When the point defect Nb_Ta (site 1 of 2) in La1 O8 Ta2 Y1 (P2) (1 of 4 replaced) is calculated with DFT-PBEsol, the cell parameter a is 5.195 Å, the length of lattice vector b is 5.546 Å, the unit cell dimension c is 5.379 Å, the average bond length at the dopant site (6 nearest neighbors) is 2.024 Å and the change in cell volume per atom is -0.190 %.
We ran DFT-PBEsol on Co2 Fe1 Ni1 (I-4m2) and found that its cell parameter a is 3.490 Å, its unit cell dimension c is 6.939 Å, its D_calc is 9.135 g/cm³, its mean NN distance is 2.460 Å and its shortest nearest-neighbor distance is 2.460 Å.
When Fe2 O14 P4 Sr1 (P-1) is calculated with DFT-PBE (remark: not the ground state), the cell parameter a is 4.889 Å, the length of lattice vector b is 7.196 Å and the unit cell dimension c is 8.034 Å. Experimentally, it has a = 4.795, b = 7.108, c = 7.83 Å (diffraction, on the paper's own axes).
We ran DFT (LDA) on As2 Ga3 N1 (P3m1) and found that its cell parameter a is 3.711 Å and its unit cell dimension c is 9.185 Å.
We ran DFT (r2SCAN) on Hf2Si3C5 (Cm) and found that its cell parameter a is 5.658 Å, its length of lattice vector b is 3.267 Å and its unit cell dimension c is 13.69 Å.
We ran DFT-PBE on NiAs-type TiS and found that its cell parameter a is 3.258 Å, its unit cell dimension c is 6.467 Å, its D_calc is 4.466 g/cm³, its mean NN distance is 2.480 Å and its shortest nearest-neighbor distance is 2.480 Å. Experimentally, it has a = 3.299, c = 6.38 Å (NiAs type, 298 K) and a density of 4.46 g/cm³ (hexagonal, theoretical density).
When Mn1 Zn1 (Pm-3m) is calculated with DFT-PBE (remark: not the ground state), the cell parameter a is 2.987 Å, the D_calc is 7.498 g/cm³, the mean NN distance is 2.587 Å and the shortest nearest-neighbor distance is 2.587 Å. Experimentally, Mn1 Zn1 (Pm-3m) has a = 3.07 Å (diffraction).
We ran DFT (r2SCAN) on Sn substituting for Ge (next to 6 Pd and 3 Ti) in TiPdGe (P-62m) (1 in 9) and found that its cell parameter a is 6.627 Å, its unit cell dimension c is 3.763 Å, its average bond length at the dopant site (9 nearest neighbors) is 2.704 Å and its change in cell volume per atom is 2.119 %.
We ran DFT-PBE on fcc Ir (Fm-3m) and found that its cell parameter a is 3.872 Å. In experiments on it, a = 3.83 Å.
When Cu1 Ni2 Zn1 (Fm-3m) is calculated with DFT-PBEsol, the cell parameter a is 5.618 Å, the D_calc is 9.225 g/cm³, the mean NN distance is 2.433 Å and the shortest nearest-neighbor distance is 2.433 Å.
We ran DFT-PBEsol on the point defect C_N (site 6 of 8) in Ge1 N8 Si5 (Pm) (1 of 16 replaced) and found that its cell parameter a is 7.740 Å, its length of lattice vector b is 2.958 Å, its unit cell dimension c is 7.722 Å, its average bond length at the dopant site (3 nearest neighbors) is 1.806 Å and its change in cell volume per atom is 1.302 %.
We ran DFT-PBEsol on Cu1 Ni2 Sn1 (Ama2) and found that its cell parameter a is 4.242 Å, its length of lattice vector b is 9.209 Å, its unit cell dimension c is 5.251 Å, its D_calc is 9.703 g/cm³, its mean NN distance is 2.534 Å and its shortest nearest-neighbor distance is 2.508 Å.
We ran DFT-PBE on the point defect Hg_In in As3 Cs6 In1 (P2_1/m) (1 of 4 replaced) and found that its cell parameter a is 10.88 Å, its length of lattice vector b is 6.446 Å, its unit cell dimension c is 12.43 Å, its average bond length at the dopant site (3 nearest neighbors) is 2.710 Å and its change in cell volume per atom is -0.024 %.
When the point defect As_Zn in Mg2 S1 Se2 Zn1 (I-4m2) (20% As-doped) is calculated with DFT (r2SCAN), the cell parameter a is 4.171 Å, the unit cell dimension c is 16.78 Å, the average bond length at the dopant site (4 nearest neighbors) is 2.691 Å and the change in cell volume per atom is 1.906 %.
When t-HfO2 (at a (001) biaxial strain of +0.5%) is calculated with DFT-PBEsol, the cell parameter a is 3.570 Å and the unit cell dimension c is 5.121 Å.
We ran DFT-PBEsol on the point defect Bi_Pb in Pb2 S1 Se1 (R-3m) (1 of 14 replaced) and found that its cell parameter a is 4.246 Å, its unit cell dimension c is 20.84 Å, its average bond length at the dopant site (6 nearest neighbors) is 2.903 Å and its change in cell volume per atom is -0.395 %.